DFT results

Task: estimate the HSE06@PBE result for Mg2ZnO3 in P-3m1 (uniaxial [0001] strain of -0.8%).
Answer: theoretical lowest direct band-gap energy E_dir 5.176 eV

Task: estimate the GGA-PBEsol result for GaP in R-3m (remark: doubtful).
Answer: relative permittivity εr (electronic contribution, averaged over directions) 12.61 and mean long-wavelength refractive index 3.550
In the lab, GaP (F-43m) shows an electronic permittivity of 9.04 (300 K) and a refractive index of 3.31 (visible).

Task: estimate the PBE+D3(BJ) result for BiVS4 in P2/m (+3% biaxial strain in the (100) plane, other dimensions held).
Answer: theoretical Eg 0.00 eV

Q: What does GGA-PBEsol give for α-PbO2-type GeO2?
A: The K0 is 240 GPa.
When it is measured, the bulk modulus is 256 GPa (powder, diamond-anvil X-ray diffraction).

Task: estimate the GGA-PBEsol result for Ga-I (biaxial ε∥ = -4.5%, (001) plane).
Answer: DOS near EF (about ±0.2 eV) 0.259 states/eV per atom, total energy per atom referenced to zero strain 32.35 meV per atom and direction-averaged in-plane stress σip (positive for tension) -5.882 GPa

Task: estimate the r²SCAN result for K2GeBr6 in P4/mnc.
Answer: mean atomic volume 31.2 Å³ per atom

Q: What does LDA give for Pb2SSe in R-3m?
A: The ΔHf is -0.56 eV atom⁻¹.

Q: What does MACE-MPA-0 (machine-learned potential) give for Ba2FeTaO6 in P4/mmm (uniaxial [100] strain of +1.2%) (remark: not the ground state)?
A: The mean atomic volume is 14.0 Å³ per atom.

Q: What does PET-OMat-S (machine-learned potential) give for Cr4N3 in I4/mmm?
A: The mean atomic volume is 9.2 Å³ per atom.

Q: What does GGA-PBEsol give for LaBi2FeO6 in R3 (pressure: 20 GPa)?
A: The mean atomic volume is 12.5 Å³ per atom.

Task: estimate the GGA-PBEsol result for K2MnS2 in Ibam (uniaxial [100] strain of -0.8%).
Answer: maximum distance from S to its first-shell neighbors 2.404 Å and mean transverse strain ε_trans 0.281 %

Task: estimate the PBEsol+SOC result for In2SeS in Pmn21.
Answer: conduction-band effective mass 0.32 m_e

Task: estimate the GGA-PBEsol result for Mg4Ga2O7 in P6_3/mmc.
Answer: theoretical Eg 2.57 eV

Task: estimate the r²SCAN+D3(BJ) result for cubic LaAlO3 in Pm-3m (at 9 GPa).
Answer: mean atomic volume 10.4 Å³ per atom
In experiments on LaAlO3 (Pm-3m) at ambient pressure, the volume is 11.08 Å³/atom (diffraction).

Q: What does PBE+D3(BJ) give for In2Al3As5 in C2 (-2% biaxial strain in the (001) plane)?
A: The direction-averaged hole mass mh (harmonic mean) is 0.160 m_e.

Task: estimate the LDA result for PtCoB2 in P2_1/m.
Answer: DOS near EF (about ±0.2 eV) 0.501 states/eV per atom

Q: What does SevenNet-l3i5 (machine-learned potential) give for Sc3GaN4 in P4/mmm ([100]–[001] shear strain: +3.6%)?
A: The total energy per atom referenced to zero strain is 6.042 meV per atom and the τ_shear is 4.806 GPa.

Task: estimate the GGA-PBE result for a 2D form of HfZr2Se5Te.
Answer: ionization potential 5.13 eV

Task: estimate the GGA-PBE result for AgNiPCl in R3m (at the lattice parameters of AgNiPBr).
Answer: average band velocity magnitude at EF 2.227 10⁵ m/s

Task: estimate the LDA result for MoReSSe3 in P3m1 (at 2 GPa).
Answer: DOS near EF (about ±0.2 eV) 0.518 states/eV per atom

Q: What does HSE06@PBE give for LiLa4AuO8 in Cmmm (uniaxial [001] strain of +4.5%)?
A: The theoretical lowest direct band-gap energy E_dir is 3.350 eV.

Q: What does WC give for MgAl2CGe in P3m1 (uniaxial [0001] strain of +2.4%)?
A: The DOS near EF (about ±0.2 eV) is 0.192 states/eV per atom.

Q: What does r²SCAN give for Cd2PbGeAs4 in I-4?
A: The crystallographic density Dx is 6.043 g/cm3, the mean nearest-neighbour (NN) spacing is 2.536 Å, the unit cell dimension a is 6.094 Å, the cell length c is 11.90 Å and the average Pb-site bond length (4 nearest neighbors) is 2.718 Å.

Q: What does rSCAN give for Ge2V2Te5 in P-3m1?
A: The net spin moment is 0.46 μB/atom.